Computed values

Task: estimate the MS1 result for GeSi9 (I-4).
Answer: directional harmonic mean hole mass ⟨1/mh*⟩⁻¹ 0.251 m0

Q: What does PBEsol+DMFT give for Ti3InO (Pm-3m)?
A: The largest lasting magnetic moment of any d shell in the paramagnetic regime is 0.413 μB, the largest unscreened (instantaneous) d-shell local moment is 1.668 μB and the QP mass enhancement is 1.464.

Q: What does PBEsol give for AgPd2Pt5 (Amm2)?
A: The bulk modulus is 239 GPa.

Q: What does PET-MAD-S 1.6 (machine-learned potential) give for Li2O (Fm-3m) (+0.5% uniaxial strain along [001])?
A: The direction-averaged lattice contribution to the thermal conductivity at 300 K is 26.59 W/mK, the lattice contribution to the thermal conductivity normal to the c axis at 300 K is 26.05 W/mK, the c-axis κ_lat at 300 K is 27.66 W/mK and the mean phonon thermal conductivity κph at 300 K, excluding phonon-isotope scattering is 27.90 W/mK.

Q: What does PET-OMat-S (machine-learned potential) give for Ag2SiSrTe4 (I222)?
A: The ΔEf is -0.48 eV per atom.

Task: estimate the HSE06 result for Ca2LaNbO6 (R3) (-1% biaxial strain in the (0001) plane).
Answer: calculated direct band gap 5.418 eV

Q: What does HSE12 give for Au5Sr (P6/mmm)?
A: The V/N is 21.5 A^3/atom.
Experimentally, Au5Sr (P6/mmm) has a volume of 21.10 Å³/atom (diffraction).

Q: What does optB88-vdW give for HfLa4 (R-3m) (at 2 GPa)?
A: The density of states within about 0.2 eV of the Fermi energy is 1.388 states/eV per atom.

Q: What does r2SCAN give for O8Ti3W (Immm)?
A: The softest optical mode frequency at q = 0 (negative if unstable) is 111.0 cm^-1.

Task: estimate the r2SCAN result for V2Pd8NiRu (C2/m) (+2.4% uniaxial strain along [010], other dimensions held) (remark: without LO-TO splitting).
Answer: highest Γ-point phonon frequency 233 cm^-1

Task: estimate the LDA result for L10 IrV (remark: without LO-TO splitting).
Answer: highest Γ-point phonon frequency 249 cm^-1

Q: What does PBEsol give for C2SiTi (R3m) (-1% biaxial strain in the (0001) plane)?
A: The energy difference ΔE with respect to the unstrained lattice is 3.018 meV per atom and the avg. in-plane stress (+ = tension) is -4.250 GPa.

Q: What does HSE06 give for AlV5 (Cmmm)?
A: The ΔEf is -0.17 eV per atom.

Q: What does rigid-ion Morse (force field) give for O3Sr2Zn (Pnma)?
A: The G_Hill is 41.69 GPa, the VRH Young's modulus is 107.5 GPa, the Voigt-Reuss-Hill Poisson ratio ν_VRH is 0.289, the polycrystalline longitudinal sound velocity is 5.090 km/s, the transverse sound velocity vt of the polycrystalline aggregate is 2.774 km/s and the elastic Debye temperature θD is 375.7 K.

Task: estimate the r2SCAN result for As4Ga3In (Pmm2) (-0.5% biaxial strain in the (010) plane).
Answer: softest optical mode frequency at q = 0 (negative if unstable) 58.33 cm^-1

Task: estimate the HSE06 result for La2Au3Ag (Pmm2) (on the lattice of La2Au3Cu).
Answer: calculated energy gap 0.00 eV

Task: estimate the PBEsol result for AlMg3Ti4 (P4/mmm).
Answer: bulk modulus 83 GPa

Q: What does r2SCAN give for Mo5W (P4/mmm) (on the lattice of Ta5W)?
A: The electrical resistivity at 300 K is 10.8 uOhm cm.

Q: What does r2SCAN give for Ba2AuP (Fm-3m)?
A: The elastic tensor component C44 is 18.61 GPa, the Voigt-Reuss-Hill Poisson ratio ν_VRH is 0.262, the polycrystalline longitudinal sound velocity is 3.264 km/s, the transverse sound velocity vt of the polycrystalline aggregate is 1.853 km/s and the elastic Debye temperature θD is 196.2 K.

Q: What does HISS give for AlLaSSe (Pm) (+1.6% biaxial strain in the (001) plane, other dimensions held)?
A: The calculated direct band gap is 1.673 eV, the energy difference ΔE with respect to the unstrained lattice is 5.806 meV per atom and the avg. in-plane stress (+ = tension) is 2.386 GPa.

Task: estimate the PBEsol result for Lu2Ge2O7 (C2/m).
Answer: V/N 13.5 A^3/atom
Experiment gives Lu2Ge2O7 (P41212) a volume of 12.57 Å³/atom (diffraction).

Task: estimate the PBEsol result for BaCu2 (Fd-3m).
Answer: unscreened plasma energy averaged over polarisation directions 2.764 eV, ⟨ρλ⟩ (orientational average) 27.96 10⁻¹⁶ Ω m², Voigt-Reuss-Hill Poisson ratio ν_VRH 0.352, polycrystalline longitudinal sound velocity 3.229 km/s, transverse sound velocity vt of the polycrystalline aggregate 1.542 km/s and elastic Debye temperature θD 190.5 K

Q: What does LDA+U give for Cl2MnO2Pb2 (I4/mmm)?
A: The total magnetic moment per atom is 0.70 μ_B/atom.

Task: estimate the HSE06 result for K2NiF4-type dirubidium manganese tetrafluoride.
Answer: ρ_calc 3.964 g/cc, mean nearest-neighbor separation 2.317 angstrom, cell length a 4.259 angstrom, cell parameter along the c axis 13.94 angstrom and average distance from the F site to the atoms in its nearest-neighbour shell 2.124 angstrom
As measured, Rb2MnF4 (I4/mmm) has a density of 3.95 g/cm³ (K2NiF4 type, 293 K, pycnometry) and a = 4.25, c = 13.92 Å (tetragonal, X-ray powder diffraction).

Task: estimate the HSEsol result for O3S3W2 (C2/m).
Answer: V/N 20.6 A^3/atom

Q: What does PBEsol give for MgO4Sc2 (Fd-3m)?
A: The ΔEf is -3.38 eV per atom.

Task: estimate the MS-B86bl result for PdRu (P-3m1).
Answer: density of states within about 0.2 eV of the Fermi energy 1.151 states/eV per atom and mean Fermi speed 3.714 10⁵ m/s

Q: What does PBEsol give for RbMgCl3 (Pm-3m) (+0.5% biaxial strain in the (110) plane)?
A: The V/N is 24.7 A^3/atom.
Experimentally, unstrained RbMgCl3 (P63/mmc) has a volume of 25.54 Å³/atom (diffraction).

Q: What does optB86b-vdW give for Bi2Sb2S2TeSe3 (Cm) (remark: doubtful: it includes the strain energy of another functional's geometry)?
A: The BiSbSTe2–BiSbSSe2 mixing energy (Cm endmembers as reference) is -5.834 meV per atom.

Task: estimate the rVV10 result for gold monofluoride (I4/mmm).
Answer: softest optical mode frequency at q = 0 (negative if unstable) 38.59 cm^-1

Q: What does PBEsol give for As2Mg (I4122)?
A: The elastic tensor component C13 is 31.35 GPa, the elastic tensor component C33 is 85.55 GPa, the elastic tensor component C44 is 22.45 GPa and the Voigt-Reuss-Hill Poisson ratio ν_VRH is 0.325.

Q: What does PET-OMat-S (machine-learned potential) give for CSi3 (C2/m) (+0.75% biaxial strain in the (001) plane)?
A: The V/N is 15.3 A^3/atom.